DFT results

[PBE0@PBE] CsNiCl3-type Br3CdCs: theoretical band gap = 4.79 eV [experiment: optical gap = 4.1 eV (experimental value quoted from earlier work)]
[DFT-PBEsol] cubic FNZr in F-43m: theoretical band gap = 3.20 eV
[SCAN] 1T-PtSe2, ultrathin sheet, number of layers: 1: theoretical band gap = 1.61 eV [experiment: PtSe2 (1T, P-3m1): optical gap = 0.83 eV (few layers, 2 layers, 4.5 K, spectroscopic ellipsometry)]
[DFT (LDA)] Ge2SeTe in Pmc21: theoretical band gap = 0.51 eV
[HSE06@PBE] alpha-Ga2O3 in R-3c, (0001) surface, 9.0 Å film: theoretical band gap = 4.63 eV [experiment: bulk Ga2O3 (α, corundum, R-3c): band gap = 5.1 eV]
[HSE06@PBE] K3P in P63/mmc: theoretical band gap = 0.82 eV
[PBE0] Sc3TaO7 in C2221: theoretical band gap = 5.74 eV
[DFT (r2SCAN)] KIn2Ga2 in I4/mmm: theoretical band gap = 0.00 eV
[PBE+D3(BJ)] Cs2InBiBr6 in Fm-3m: theoretical band gap = 0.86 eV
[HSE06@PBE] CuPt-ordered InGaP2 in R3m: theoretical band gap = 1.17 eV [experiment: band gap = 1.8 eV (spontaneously ordered sample, approximate value)]
[DFT-PBE] MoSiC2 in P63mc, (11-20) surface, 6.2 Å film: theoretical band gap = 0.00 eV
[DFT-PBE] SiO2, (100) film, about 10 Å thick, with Se for the outermost O: theoretical band gap = 0.00 eV
[PBEsol+SOC] ω-Zr: theoretical band gap = 0.00 eV [experiment: band gap = 0 eV (ω, a metal, no gap)]
[DFT-PBE] SiGe in C2/c, (001) surface, 13.9 Å film, hydrogen-capped: theoretical band gap = 0.98 eV [experiment: Si0.5Ge0.5 (alloy, amorphous): optical gap = 1.43 eV (film, hydrogenated a-Si,Ge:H, about 50 at.% Ge, magnetron sputtered, Tauc plot)]
[hybrid DFT (HSE06)] Al2AsSb in R3m, (11-20) surface, 8.5 Å film: theoretical band gap = 1.54 eV
[HSEsol] hexagonal Li2MgPb in P63/mmc: theoretical band gap = 0.00 eV
[hybrid DFT (HSE06)] monoclinic GeO6Te2 in P21/c: theoretical band gap = 5.08 eV
[revPBE+D3(BJ)] vulcanite (CuTe) in Pmmn, ultrathin sheet, number of layers: 1: theoretical band gap = 0.00 eV
[PBEsol0] monoclinic ordered AlAs0.25P0.5Sb0.25 in Cm: theoretical band gap = 2.07 eV
[WC] cubic Ba (1 1 1) in Fm-3m, 7.1 Å thick: theoretical band gap = 0.00 eV [experiment: bulk Ba (Im-3m): band gap = 0 eV (a metal, no gap)]
[hybrid DFT (HSE06)] trigonal Cd3SeTe2 in P3m1: theoretical band gap = 1.29 eV
[hybrid DFT (HSE06)] triclinic GeHfN4O2Si2 in P1: theoretical band gap = 5.16 eV
[HSE06@PBE] orthorhombic O2Zr (1 0 0) in Pca21, 7.9 Å thick: theoretical band gap = 5.49 eV [experiment: bulk O2Zr (phase not stated): band gap = 5.8 eV]
[DFT-PBEsol] rhombohedral ordered Sn0.5Ge0.25Si0.25 (11-20) in R3m, 6.4-Å-thick slab passivated with hydrogen: theoretical band gap = 1.12 eV
[HSE06@PBE] monoclinic ordered Hf0.5Zr0.5Se2 in C2/m (remark: doubtful: the step to a band edge, which was taken from another method's bands, may not hold here): theoretical band gap = 0.88 eV
[HSE06+D3(BJ)] zinc-blende CdO (1 1 0), 7.2 Å thick: theoretical band gap = 1.74 eV [experiment: bulk CdO (Fm-3m): optical gap = 2.1 eV (mostly optical values, may exceed electronic gap)]
[hybrid DFT (HSE06)] monoclinic GeMgO6Sc2 (0 1 0) in P21/c, 8.0 Å thick: theoretical band gap = 4.53 eV
[DFT-PBE] tetragonal MoO6Te in P4/mmm: theoretical band gap = 0.36 eV
[DFT-PBEsol] CoTi, thin (110)-oriented layer, approximately 12 Å thick, with Ga on the outermost Ti sites: theoretical band gap = 0.00 eV
[PBEsol+D3(BJ)] cubic ordered HgTe0.75S0.25 in P-43m: theoretical band gap = 0.00 eV
[DFT (LDA)] orthorhombic ordered W0.5Mo0.5Te2 in Pmma, ultrathin sheet, thickness of 2 layers: theoretical band gap = 0.97 eV
[HSE06@PBE] 2H-WTe2 in P63/mmc, sheet, 4 layers: theoretical band gap = 1.27 eV [experiment: WTe2 (Pmn21): band gap = 0.07 eV (nanostructure, 1 layer, micro-focus laser ARPES at 30-40 K)]